Simulation summary

Crystal; Space group; System; Method; Remark; Result; expt.
ZrAg2 intermetallic; I4/mmm; Ti_Zr defect, 1 in 9; r2SCAN; -; "a 3.528 Å; lattice constant c 9.014 Å; mean dopant–neighbour distance over the 10 closest atoms 2.914 Å; per-atom volume change ΔV/V0 -0.775 %"; -
V2Ni9Ga intermetallic; P4/mmm; -; PBEsol; -; "a 3.512 Å; lattice constant c 10.54 Å"; -
NiAs-type IrSn; P63/mmc; Sb_Ir defect, 5.56% Sb; r2SCAN; -; "a 4.054 Å; lattice constant c 5.571 Å; mean dopant–neighbour distance over the 8 closest atoms 2.880 Å; per-atom volume change ΔV/V0 2.144 %"; -
Sr4HgPb2; R-3m; Lu substituting for Sr (7-fold site), 1 in 16; r2SCAN; -; "a 5.669 Å; lattice constant c 27.90 Å; mean dopant–neighbour distance over the 7 closest atoms 3.310 Å; per-atom volume change ΔV/V0 -1.992 %"; -
Ge5Si3; Pm; Bi substituting for Si (site 2 of 3), 1 in 24; r2SCAN; -; "a 6.500 Å; lattice constant b 3.956 Å; lattice constant c 6.832 Å; mean dopant–neighbour distance over the 4 closest atoms 2.711 Å; per-atom volume change ΔV/V0 1.427 %"; -
Sn8Si7C; P1; -; r2SCAN; -; "a 4.123 Å; lattice constant b 9.357 Å; lattice constant c 11.03 Å"; -
La4PdAg3 intermetallic; P4/mmm; Zn_Pd defect, 1 in 4; r2SCAN; -; "a 3.772 Å; lattice constant c 15.20 Å; mean dopant–neighbour distance over the 8 closest atoms 3.250 Å; per-atom volume change ΔV/V0 0.358 %"; -
Ba2ZnNAs; P21/m; -; HSE06; -; "a 7.179 Å; lattice constant b 4.194 Å; lattice constant c 9.170 Å; density 5.439 g/cm^3; mean nearest-neighbour distance 2.357 Å; β angle of the conventional unit cell 108.5 °"; -
IrCo2Ga intermetallic; F-43m; Mn_Co defect (next to 4 Co and 4 Ir), 25% Mn; PBEsol; -; "a 5.833 Å; mean dopant–neighbour distance over the 8 closest atoms 2.538 Å; per-atom volume change ΔV/V0 1.356 %"; -
iron vanadium oxide (FeVO4); Pnc2; Ti_Fe defect, 1 in 4; r2SCAN; not the ground state; "a 4.816 Å; lattice constant b 4.472 Å; lattice constant c 5.573 Å; mean dopant–neighbour distance over the 6 closest atoms 1.965 Å; per-atom volume change ΔV/V0 -0.053 %"; -
Y2PTe; Cmcm; -; r2SCAN; -; "a 4.116 Å; lattice constant b 7.123 Å; lattice constant c 14.18 Å; density 5.374 g/cm^3; mean nearest-neighbour distance 2.887 Å; average distance from Te to its 6 nearest neighbors 3.144 Å"; -
Sn2Sb2STe4; P-3m1; Se substituting for Te (6-fold site), 1 in 16; r2SCAN+rVV10; -; "a 4.279 Å; lattice constant c 17.27 Å; mean dopant–neighbour distance over the 6 closest atoms 3.052 Å; per-atom volume change ΔV/V0 -0.622 %"; -
monoclinic Nb6C5; -; -; r2SCAN; -; "a 5.491 Å; lattice constant b 9.490 Å; lattice constant c 5.479 Å"; a = 5.447, b = 9.435, c = 5.447 Å (diffraction, on the paper's own axes)
magnesium platinum aluminum silicide (Mg2Pt4AlSi3); P-4m2; -; r2SCAN; -; "a 3.912 Å; lattice constant c 10.71 Å"; -
lanthanum yttrium antimonide (La3YSb4); Cmmm; Zr_Y defect, 1 in 4; r2SCAN; -; "a 9.121 Å; lattice constant b 12.89 Å; lattice constant c 4.558 Å; mean dopant–neighbour distance over the 6 closest atoms 3.055 Å; per-atom volume change ΔV/V0 -1.391 %"; -
Y2RhSn intermetallic; P21/m; -; r2SCAN; -; "a 6.249 Å; lattice constant b 3.903 Å; lattice constant c 8.697 Å; density 6.659 g/cm^3; mean nearest-neighbour distance 2.797 Å; β angle of the conventional unit cell 110.1 °"; -
orthorhombic KCN; Pmmn; S_N defect, 1 in 8; HSE06; -; "a 4.305 Å; lattice constant b 6.222 Å; lattice constant c 5.381 Å; ⟨dNN⟩ at the dopant site 1.598 Å; per-atom volume change ΔV/V0 3.837 %"; -
RbCN5O2; P1; Sr_Rb defect, 1 in 4; r2SCAN; -; "a 5.066 Å; lattice constant b 6.021 Å; lattice constant c 9.270 Å; mean dopant–neighbour distance over the 8 closest atoms 2.779 Å; per-atom volume change ΔV/V0 -4.445 %"; -
lanthanum palladium phosphide (LaPd5P); P4/mmm; Ca_La defect, 1 in 4; r2SCAN; -; "a 4.055 Å; lattice constant c 7.182 Å; mean dopant–neighbour distance over the 12 closest atoms 2.929 Å; per-atom volume change ΔV/V0 -1.602 %"; -
Ga7P5Sb2; Cm; Zn_Ga defect (site 3 of 7), 1 in 21; r2SCAN; -; "a 6.873 Å; lattice constant b 3.970 Å; lattice constant c 23.15 Å; mean dopant–neighbour distance over the 4 closest atoms 2.456 Å; per-atom volume change ΔV/V0 -0.475 %"; -
zirconium silicide (Zr2Si); I4/mcm; -; PBEsol; -; "a 6.553 Å; lattice constant c 5.267 Å"; a = 6.609, c = 5.298 Å (C16)
La2Pd6B; P-3m1; -; r2SCAN; -; "a 5.861 Å; lattice constant c 5.364 Å; density 9.646 g/cm^3; mean nearest-neighbour distance 2.340 Å; shortest nearest-neighbor distance 2.170 Å"; -
Cs3F2Cl; P-3m1; -; HSE06; -; "a 4.482 Å; lattice constant c 11.16 Å; density 4.036 g/cm^3; mean nearest-neighbour distance 3.137 Å; shortest nearest-neighbor distance 3.080 Å"; -
zinc-blende GaP; F-43m; -; r2SCAN; -; a 5.452 Å; a = 5.45 Å (300 K)
GeSb2Te4; R3m; Ru substituting for Sb (site 2 of 2), 1 in 8; r2SCAN+rVV10; -; "a 4.187 Å; lattice constant c 42.19 Å; mean dopant–neighbour distance over the 6 closest atoms 2.718 Å; per-atom volume change ΔV/V0 -3.260 %"; -
TiNb2Zn6 intermetallic; P6/mmm; -; r2SCAN; -; "a 7.303 Å; lattice constant c 2.956 Å"; -
Ca2Ni4PAs3; P-4m2; S_P defect, 1 in 4; r2SCAN; -; "a 4.097 Å; lattice constant c 9.410 Å; mean dopant–neighbour distance over the 4 closest atoms 2.355 Å; per-atom volume change ΔV/V0 0.396 %"; -
scandium indium nitride (ScInN2); P3m1; Al_Sc defect (site 2 of 2), 1 in 8; r2SCAN; -; "a 3.541 Å; lattice constant c 10.75 Å; mean dopant–neighbour distance over the 4 closest atoms 1.940 Å; per-atom volume change ΔV/V0 -1.789 %"; -
hafnium zirconium selenide (HfZr3Se8); R-3m; -; HSE06+D3; -; "a 7.535 Å; lattice constant c 19.46 Å; density 5.643 g/cm^3; mean nearest-neighbour distance 2.670 Å; mean interlayer d-spacing 6.488 Å"; -
CoSn2 intermetallic; I4/mcm; Ti_Co defect, 1 in 8; r2SCAN; -; "a 6.402 Å; lattice constant c 5.429 Å; mean dopant–neighbour distance over the 10 closest atoms 2.792 Å; per-atom volume change ΔV/V0 2.941 %"; -
phi-AgIn2; I4/mcm; Co_Ag defect, 1 in 8; r2SCAN; doubtful: the k-mesh, or the interpolation on it, may be too coarse; "a 6.810 Å; lattice constant c 5.654 Å"; -
scheelite HfGeO4; -; Cr_Ge defect, 1 in 4; r2SCAN; -; "a 4.859 Å; lattice constant c 10.50 Å; mean dopant–neighbour distance over the 4 closest atoms 1.793 Å; per-atom volume change ΔV/V0 0.007 %"; -